First-principles data

NbRh [Pmma] by optB88-vdW → D(E) averaged from about 0.4 eV below to about 0.4 eV above EF 0.913 states/eV per atom
Sc8SnPb3N2 [Amm2] by r2SCAN → D(E) averaged from about 0.4 eV below to about 0.4 eV above EF 0.624 states/eV per atom
Cd7S5SeTe [R3m], 3 GPa by PBEsol → D(E) averaged from about 0.4 eV below to about 0.4 eV above EF 0.132 states/eV per atom
ferberite (FeWO4) [P2/c], (001) in-plane biaxial strain of +1.5% by PBEsol → D(E) averaged from about 0.4 eV below to about 0.4 eV above EF 0.473 states/eV per atom, spin polarization near the Fermi level -99.83 %, maximum local spin moment 3.550 μ_B, E(ε) − E(0) 3.514 meV per atom, mean in-plane stress σ∥ (positive = tensile) 3.830 GPa; vs measured: FeWO4 (P2/c): ordered moment 4.75 μB (for Fe, at 30 K, by neutron diffraction, on a powder)
Co2Ru4Ni6Cu3 [C2/m], uniaxial strain ∥ [010]: -1.5% by HSE06 (remark: doubtful: the cells may be in different spin or electronic states, so their differences needn't come from the stated change) → D(E) averaged from about 0.4 eV below to about 0.4 eV above EF 0.404 states/eV per atom, spin polarization near the Fermi level 0.55 %, maximum local spin moment 2.238 μ_B, E(ε) − E(0) -0.858 meV per atom, uniaxial stress (+ tensile, − compressive) -5.406 GPa
Pb5Se5S [C2/m] by HSE06 → D(E) averaged from about 0.4 eV below to about 0.4 eV above EF 0.435 states/eV per atom
ZnGd3O [R-3m] by HSE06 → D(E) averaged from about 0.4 eV below to about 0.4 eV above EF 0.523 states/eV per atom, maximum local spin moment 7.099 μ_B
Ni3Pd3Sn2 [P21/m], under +3% shear between [001] and [010] by SG4 → D(E) averaged from about 0.4 eV below to about 0.4 eV above EF 0.696 states/eV per atom, E(ε) − E(0) 2.609 meV per atom, tangential stress 1.936 GPa
Cu2C3S3 [P-1], 12 GPa by PBEsol → D(E) averaged from about 0.4 eV below to about 0.4 eV above EF 0.284 states/eV per atom
γ-Au9In4, (001) biaxial strain, ε∥ = +3%, ε⊥ = 0 by PBEsol → D(E) averaged from about 0.4 eV below to about 0.4 eV above EF 0.252 states/eV per atom, E(ε) − E(0) 25.96 meV per atom, mean in-plane stress σ∥ (positive = tensile) 6.715 GPa
ordered Mg2Sc3Hf0.5Zr0.5 [I4/mmm], (001) in-plane biaxial strain of -2% by rev-vdW-DF2 → D(E) averaged from about 0.4 eV below to about 0.4 eV above EF 1.127 states/eV per atom
RhNiPt2Al4 [Imm2], uniaxial strain ∥ [010]: -2.4% by r²SCAN+rVV10+SOC → D(E) averaged from about 0.4 eV below to about 0.4 eV above EF 0.410 states/eV per atom
PbNb6S16 [Amm2], at 4 GPa by r2SCAN → D(E) averaged from about 0.4 eV below to about 0.4 eV above EF 0.244 states/eV per atom
Co3Si [Pm-3m], no spin by PBEsol → D(E) averaged from about 0.4 eV below to about 0.4 eV above EF 1.543 states/eV per atom, energy difference ΔE relative to the calculation started from ferromagnetic (FM) order 5.06 meV per Co atom
GeGa4STe6 [P-3m1], using the GeIn4STe6 cell parameters by LDA → D(E) averaged from about 0.4 eV below to about 0.4 eV above EF 0.495 states/eV per atom
Ag2InSbSe4 [F222] by HSE06 → D(E) averaged from about 0.4 eV below to about 0.4 eV above EF 0.173 states/eV per atom